Experimentally, unstrained GaP (F-43m) has a hole mass of 0.6 m_e (weighted average). With DFT (LDA), we obtain for GaP [R-3m] (-2.4% biaxial strain in the (10-10) plane, other dimensions held) a hole mass (harmonic mean over directions) of 0.230 m_e, an energy relative to the unstrained cell of 16.46 meV/atom and a mean in-plane stress, positive in tension of -5.756 GPa. Calculations on InGaSb$_{2}$ [P3m1] (+4.5% shear strain between [11-20] and [1-100]) with hybrid DFT (HSE06) (remark: doubtful: it includes the strain energy of another functional's geometry) yield an energy relative to the unstrained cell of 4.567 meV/atom. Calculations on NbO8Ti2W [No. 8] ((001) biaxial strain, ε = -0.5%) with DFT-PBEsol yield a volume of 12 Å³ per atom. Calculations on WSiC$_{2}$ [P3m1] (-2.4% biaxial strain in the (0001) plane) with DFT (r2SCAN) yield a calculated band gap of 0.0 eV. With DFT-PBE, we obtain for PtTi [P4/mmm] a density of 12.67 g/cm³, a mean distance to the nearest neighbour of 2.768 Å, a lattice constant a of 3.389 Å, a lattice constant c of 2.773 Å and a mean distance from the Ti site to its 10 nearest neighbours of 2.769 Å. Calculations on SnGeO4 [Pmn21] with DFT-PBE (remark: doubtful) yield a static dielectric constant of 15. Calculations on Sn$_{2}$SSe [Pmn2$_{1}$] (+2% biaxial strain in the (010) plane) with rev-vdW-DF2 yield an energy relative to the unstrained cell of 4.573 meV/atom and a mean in-plane stress, positive in tension of 1.449 GPa. Calculations on TiSnSe$_{4}$ [Cmmm] with DFT-PBEsol yield a volume of 25 Å³ per atom. With MACE-MPA-0 (machine-learned potential), we obtain for Ti$_{2}$IrCo$_{5}$ [Amm2] (remark: without LO-TO splitting) a highest zone-center phonon of 243 cm⁻¹. In experiments on unstrained YPdBi (F-43m), the band gap is 0.1 eV (4.6 K, scanning tunnelling spectroscopy). With DFT-PBE, we obtain for YPdBi [F$\bar{4}$3m] (on the lattice of YNiBi) a calculated band gap of 0.2 eV. With PET-OMAD-S (machine-learned potential), we obtain for Y$_{6}$InAlN$_{8}$ [C2/m] (-0.75% uniaxial strain along [100]) (remark: without LO-TO splitting) a highest zone-center phonon of 607 cm⁻¹. Calculations on Zn2STe [P3m1] (at 1.5 GPa) with HSE06@PBE yield a calculated smallest direct gap of 1.054 eV. With GFN1-xTB (tight binding), we obtain for TaW$_{3}$S$_{4}$Se$_{4}$ [P3m1] a density of states within about 0.4 eV of the Fermi level of 0.290 states/eV per atom. Calculations on PbYGaO4 [I4mm] with DFT-PBE yield a volume of 14 Å³ per atom. With GFN1-xTB (tight binding), we obtain for Al$_{3}$P$_{2}$As [Imm2] a shear modulus (Hill average) of 35.38 GPa, a Young's modulus (Hill average) of 90.72 GPa, a Poisson's ratio (Hill average) of 0.282, a Vickers hardness (empirical estimate) of 5.342 GPa, a longitudinal speed of sound in a polycrystal of 6.437 km/s and a transverse speed of sound in a polycrystal of 3.546 km/s. With DFT-PBE, we obtain for an isolated sheet of CoSb$_{2}$Te$_{4}$ (-1.5% biaxial strain in its plane) a work function of 4.0 eV. With DFT-PBE, we obtain for V$_{4}$Ru$_{11}$Ge$_{5}$ [R$\bar{3}$m] a volume of 14 Å³ per atom. When Ge (Fd-3m) is measured, the bulk modulus is 77.2 GPa (isothermal). Calculations on Ge [Cmcm] with PET-OMat-S (machine-learned potential) yield a bulk modulus of 47 GPa. With DFT (LDA), we obtain for Li2Sr [Fd-3m] (remark: without LO-TO splitting) a highest zone-center phonon of 286 cm⁻¹. With PET-OMat-S (machine-learned potential), we obtain for Nb$_{4}$Ni$_{3}$P$_{8}$ [P$\bar{4}$m2] a volume of 14 Å³ per atom. With DFT (r2SCAN), we obtain for In$_{3}$GaSe$_{3}$S [P3m1] (+1.2% biaxial strain in the (0001) plane) a calculated smallest direct gap of 0.673 eV. Calculations on AgIn [P$\bar{6}$m2] with r2SCAN+rVV10 yield a volume of 20 Å³ per atom. With PET-MAD-S 1.6 (machine-learned potential), we obtain for MgZn$_{2}$S$_{2}$Se [Imm2] a lowest optical phonon at the zone centre (negative if imaginary) of 80.95 cm⁻¹. With DFT (LDA), we obtain for CoAuCuIn [F$\bar{4}$3m] (-1.2% biaxial strain in the (110) plane) a density of 13.10 g/cm³, a mean distance to the nearest neighbour of 2.593 Å, a shortest distance from In to its first shell of neighbours of 2.591 Å and a longest distance from In to its first shell of neighbours of 2.639 Å.